Volume, by material and method

Cr2As (P4/nmm). Calculations give 13.43 Å³/atom with DFT-PBE, 12.29 Å³/atom with DFT (LDA) and 15.58 Å³/atom with DFT-r2SCAN. Measurements give 13.64 Å³/atom (diffraction).

IrBi4 (R-3m). Calculations give 31.79 Å³/atom with r²SCAN+rVV10. Measurements give 31.76 Å³/atom (293 K, diffraction).

C2H7NO2S (P21/c). Calculations give 8.94 Å³/atom with r²SCAN+rVV10. In the lab it is 9.47 Å³/atom (150 K, diffraction).

C4H12N6NiS2 (P21/c). Calculations give 9.14 Å³/atom with r²SCAN+rVV10. In the lab it is 9.42 Å³/atom (150 K, diffraction).

PdC10N2H10Cl6 (P-1). Calculations give 13.36 Å³/atom with r²SCAN+rVV10. Measurements give 13.83 Å³/atom (150 K, diffraction).

KNdTe4 (P4/nbm). Calculations give 36.22 Å³/atom with DFT-PBE, 35.65 Å³/atom with DFT-HSE06 and 34.67 Å³/atom with r²SCAN+rVV10. Experiment gives 34.78 Å³/atom (diffraction).

C12H12N4O8P2Zn2 (P21/c). Calculations give 9.64 Å³/atom with r²SCAN+rVV10. In the lab it is 10.00 Å³/atom (100 K, diffraction).

KZnAs (P63/mmc). Calculations give 24.29 Å³/atom with DFT (LDA), 26.22 Å³/atom with DFT-r2SCAN and 25.83 Å³/atom with DFT-PBEsol. Experiment gives 26.43 Å³/atom (diffraction).

C10H6N2O4S (P-1). Calculations give 10.35 Å³/atom with r²SCAN+rVV10. Experiment gives 11.03 Å³/atom (293 K, diffraction).

YbSn (P4/mmm). Calculations give 25.4 Å³/atom with DFT-PBEsol, 26.4 Å³/atom with DFT-r2SCAN and 25.86 Å³/atom with r²SCAN+rVV10. In the lab it is 27.06 Å³/atom (diffraction).

hilgardite-type Ca2B5O9Br. Calculations give 11.86 Å³/atom with DFT-r2SCAN. Experiment gives 11.87 Å³/atom (diffraction).

KPrS2 (R-3m). Calculations give 26.79 Å³/atom with DFT-PBEsol, 27.95 Å³/atom with DFT-r2SCAN and 27.92 Å³/atom with DFT-HSE06. Experiment gives 27.77 Å³/atom (302 K, diffraction).